Calculated properties

Calculations on LiVO2 (space group No. 141) with r2SCAN+U yield a maximum local magnetic moment of 1.51 μB and a net magnetization of 0.00 T.

Calculations on K4CrS4 (space group No. 114) with DFT (PBE) yield a maximum local magnetic moment of 1.72 μB, a net magnetization of 0.00 T and an energy gain of the FM state over the most stable alternative spin configuration of -2 meV per magnetic atom.

Calculations on LaMn2N2 (space group I4/mmm) with r2SCAN meta-GGA yield a maximum local magnetic moment of 3.08 μB, a net magnetization of 0.00 T, a magnitude of the spin polarization at the Fermi level of 0.0 % and an energy gain of the FM state over the most stable alternative spin configuration of -361 meV per magnetic atom.

Calculations on V7B6S6 (space group No. 162) with DFT (PBE) yield a maximum local magnetic moment of 1.56 μB, a net magnetization of 0.11 T, a magnitude of the spin polarization at the Fermi level of 33 % and an energy gain of the FM state over the most stable alternative spin configuration of 3 meV per magnetic atom.

With r2SCAN meta-GGA, we obtain for Lu2Mn3Ir (space group No. 194) a maximum local magnetic moment of 3.49 μB, a net magnetization of 0.00 T, a magnitude of the spin polarization at the Fermi level of 0.0 % and an energy gain of the FM state over the most stable alternative spin configuration of -211 meV per magnetic atom.

With r2SCAN meta-GGA, we obtain for Na7Fe2O6 (space group No. 11) a maximum local magnetic moment of 3.59 μB, a net magnetization of 0.06 T and an energy gain of the FM state over the most stable alternative spin configuration of -21 meV per magnetic atom.

With r2SCAN meta-GGA, we obtain for RbCrON (space group No. 24) a maximum local magnetic moment of 1.58 μB, a net magnetization of 0.00 T, a magnitude of the spin polarization at the Fermi level of 0.0 % and an energy gain of the FM state over the most stable alternative spin configuration of -5 meV per magnetic atom.

Calculations on FeB (space group I41/amd) with r2SCAN meta-GGA yield a maximum local magnetic moment of 2.19 μB, a net magnetization of 1.52 T, a magnitude of the spin polarization at the Fermi level of 39 % and an energy gain of the FM state over the most stable alternative spin configuration of 29 meV per magnetic atom. In the lab, FeB (Pnma) shows an ordered moment of 1.1 μB (for Fe, 4 K, magnetisation) and a saturation moment per atom of 0.56 μB (extrapolated to 0 K).

Calculations on EuIr2P2 (space group No. 139) with r2SCAN meta-GGA yield a maximum local magnetic moment of 6.85 μB, a net magnetization of 0.00 T, a magnitude of the spin polarization at the Fermi level of 0.0 % and an energy gain of the FM state over the most stable alternative spin configuration of -28 meV per magnetic atom.

With r2SCAN meta-GGA, we obtain for CoPtF6 (space group No. 148) a maximum local magnetic moment of 2.61 μB, a net magnetization of 0.36 T and an energy gain of the FM state over the most stable alternative spin configuration of 2 meV per magnetic atom.

With r2SCAN+rVV10, we obtain for Ni6Se5F (space group Cmm2) a maximum local magnetic moment of 0.76 μB, a net magnetization of 0.00 T, a magnitude of the spin polarization at the Fermi level of 0.0 % and an energy gain of the FM state over the most stable alternative spin configuration of -9 meV per magnetic atom.

With r2SCAN meta-GGA, we obtain for Co3F8 (space group No. 65) a maximum local magnetic moment of 2.95 μB, a net magnetization of 0.00 T, a magnitude of the spin polarization at the Fermi level of 0.0 % and an energy gain of the FM state over the most stable alternative spin configuration of -3 meV per magnetic atom.

Calculations on K2MnPdCl6 (space group No. 11) with r2SCAN+U yield a maximum local magnetic moment of 4.40 μB, a net magnetization of 0.00 T and an energy gain of the FM state over the most stable alternative spin configuration of -70 meV per magnetic atom.

With r2SCAN+rVV10, we obtain for VTcI6 (space group No. 31) a maximum local magnetic moment of 2.25 μB, a net magnetization of 0.00 T and an energy gain of the FM state over the most stable alternative spin configuration of -98 meV per magnetic atom.

With r2SCAN meta-GGA, we obtain for BaAgF6 (space group No. 12) a maximum local magnetic moment of 0.38 μB, a net magnetization of 0.00 T and an energy gain of the FM state over the most stable alternative spin configuration of -9 meV per magnetic atom.

With r2SCAN+U, we obtain for FeCO3 (space group C2/c) a maximum local magnetic moment of 3.50 μB, a net magnetization of 0.00 T and an energy gain of the FM state over the most stable alternative spin configuration of -7 meV per magnetic atom. As measured, FeCO3 (calcite type, R-3c) has an ordered moment of 5 μB (for Fe, neutron diffraction).